DFT results

## MgDy (Pm-3m, cubic)
PBE results
density of states within about 0.2 eV of the Fermi level: 6.854 states/eV per atom
mean Fermi velocity: 0.504 10⁵ m/s
spin polarisation near the Fermi level: -85.97 %
largest spin moment on one atom: 5.533 μB
experimental value: ordered moment = 6 μB (powder, for Dy, neutron diffraction)

## SiC (P-6m2)
optB86b-vdW results
density of states within about 0.2 eV of the Fermi level: 0.289 states/eV per atom
mean Fermi velocity: 10.71 10⁵ m/s
energy relative to the Cm structure: 1035 meV/atom

## NiPdSi2 (P21)
SCAN results
density of states within about 0.2 eV of the Fermi level: 0.276 states/eV per atom

## Ni4GeSi3 (R3)
RPBE results
density of states within about 0.2 eV of the Fermi level: 0.371 states/eV per atom

## Pb2BiNbO6 (P4/mmm, tetragonal), P = 6 GPa
r2SCAN results
density of states within about 0.2 eV of the Fermi level: 0.205 states/eV per atom

## hexagonal WC, [1-100], [11-20] shear strain component = +3.6%
rev-vdW-DF2 results
density of states within about 0.2 eV of the Fermi level: 0.137 states/eV per atom
energy relative to the unstrained cell: 9.991 meV/atom
shear stress: 8.739 GPa

## B2 MgAu (Pm-3m), -3% biaxial strain in the (111) plane
PBE results
density of states within about 0.2 eV of the Fermi level: 0.284 states/eV per atom
mean Fermi velocity: 13.38 10⁵ m/s
energy relative to the unstrained cell: 17.93 meV/atom
mean in-plane stress, positive in tension: -5.537 GPa

## TaN (P-62m, hexagonal), +3% (0001) biaxial strain, out-of-plane dimension fixed
PBEsol results
density of states within about 0.2 eV of the Fermi level: 0.105 states/eV per atom
energy relative to the unstrained cell: 45.01 meV/atom
mean in-plane stress, positive in tension: 20.56 GPa

## InCuO (Cmme, orthorhombic), P = 6 GPa
r2SCAN+D3(BJ) results
density of states within about 0.2 eV of the Fermi level: 0.138 states/eV per atom

## AuAlI4 (R-3m, rhombohedral)
PBE+D3(BJ) results
density of states within about 0.2 eV of the Fermi level: 0.905 states/eV per atom

## LiIrAl2 (Fm-3m, cubic)
optB88-vdW results
density of states within about 0.2 eV of the Fermi level: 0.389 states/eV per atom
mean Fermi velocity: 7.776 10⁵ m/s

## CoAl (R-3m, rhombohedral)
r2SCAN results
density of states within about 0.2 eV of the Fermi level: 0.649 states/eV per atom
mean Fermi velocity: 4.025 10⁵ m/s
spin polarisation near the Fermi level: -49.05 %
largest spin moment on one atom: 1.452 μB

## IrRhPd2 (C2/m), -3% uniaxial strain along [001]
PBEsol results
density of states within about 0.2 eV of the Fermi level: 1.447 states/eV per atom
mean Fermi velocity: 3.422 10⁵ m/s
energy relative to the unstrained cell: 13.47 meV/atom
uniaxial stress, positive in tension: -10.27 GPa

## SbBN2 (Pmmn, orthorhombic), P = 4.5 GPa
MS2 results
density of states within about 0.2 eV of the Fermi level: 0.255 states/eV per atom

## Hf5CAs4 (R-3m, rhombohedral)
SCAN results
density of states within about 0.2 eV of the Fermi level: 0.358 states/eV per atom

## InGaNAs (R3m, rhombohedral), (0001) biaxial strain, ε = -2%
PBE results
density of states within about 0.2 eV of the Fermi level: 0.119 states/eV per atom
energy relative to the unstrained cell: 8.957 meV/atom
mean in-plane stress, positive in tension: -3.656 GPa

## AuBiH4 (Cmmm, orthorhombic), P = 1.5 GPa
LDA (VWN) results
density of states within about 0.2 eV of the Fermi level: 0.250 states/eV per atom

## CoCu (Pm-3m)
rev-vdW-DF2 results
density of states within about 0.2 eV of the Fermi level: 0.903 states/eV per atom
mean Fermi velocity: 3.157 10⁵ m/s
spin polarisation near the Fermi level: -71.79 %
largest spin moment on one atom: 1.392 μB

## LuTaPtZn (P4mm, tetragonal)
AM05+SOC results
density of states within about 0.2 eV of the Fermi level: 0.708 states/eV per atom
mean Fermi velocity: 3.548 10⁵ m/s

## Cu3Ag3Sn2 (P4mm, tetragonal), (001) biaxial strain, ε = -4.5%
PBE+D3(BJ) results
density of states within about 0.2 eV of the Fermi level: 0.271 states/eV per atom

## LiO (P42/mmc, tetragonal)
PBE results
density of states within about 0.2 eV of the Fermi level: 0.383 states/eV per atom
mean Fermi velocity: 4.333 10⁵ m/s

## SnWSe4 (P-3m1, trigonal)
rev-vdW-DF2 results
remark: doubtful: the average over energy may be far from the value at the Fermi level itself, and can even change the other way
density of states within about 0.2 eV of the Fermi level: 0.286 states/eV per atom

## Co3PdSi4 (R3), +2% biaxial strain in the (10-10) plane, other dimensions held
WC results
density of states within about 0.2 eV of the Fermi level: 0.443 states/eV per atom
energy relative to the unstrained cell: 13.79 meV/atom
mean in-plane stress, positive in tension: 8.871 GPa

## Pb2Pd (I4/mmm, tetragonal)
TPSS results
density of states within about 0.2 eV of the Fermi level: 0.589 states/eV per atom
mean Fermi velocity: 7.586 10⁵ m/s

## TiCo2Al (P4/mmm, tetragonal), -2.4% uniaxial deformation along [001]
PBE results
density of states within about 0.2 eV of the Fermi level: 0.657 states/eV per atom
mean Fermi velocity: 3.033 10⁵ m/s
energy relative to the unstrained cell: 5.900 meV/atom
uniaxial stress, positive in tension: -6.642 GPa

## ordered Ti0.5Hf0.5Si (Pmm2, orthorhombic), same cell size and shape as TiTaSi2
RPBE results
density of states within about 0.2 eV of the Fermi level: 0.558 states/eV per atom
mean Fermi velocity: 4.055 10⁵ m/s

## ordered PtGe0.5Si0.5 (P21/m, monoclinic)
PBE results
density of states within about 0.2 eV of the Fermi level: 0.263 states/eV per atom

## PtGe2 (Pnnm, orthorhombic), (001) biaxial strain, ε = +2%
PBEsol results
density of states within about 0.2 eV of the Fermi level: 0.366 states/eV per atom
energy relative to the unstrained cell: 10.81 meV/atom
mean in-plane stress, positive in tension: 5.326 GPa

## ordered Ta0.2Nb0.8N (C2/m, monoclinic)
r2SCAN results
density of states within about 0.2 eV of the Fermi level: 0.382 states/eV per atom

## Gd2CuO4 (I4/mmm, tetragonal), -1% uniaxial deformation along [001]
PBE results
remark: doubtful
density of states within about 0.2 eV of the Fermi level: 0.111 states/eV per atom
spin polarisation near the Fermi level: 6.83 %

## Hf3Cu4Ge2 (P-62m, hexagonal), +3.6% uniaxial deformation along [11-20]
PBE results
density of states within about 0.2 eV of the Fermi level: 0.372 states/eV per atom

## LiRhPtBi (F-43m, cubic), same cell size and shape as LiRhCuBi
PBEsol results
density of states within about 0.2 eV of the Fermi level: 0.889 states/eV per atom
mean Fermi velocity: 3.095 10⁵ m/s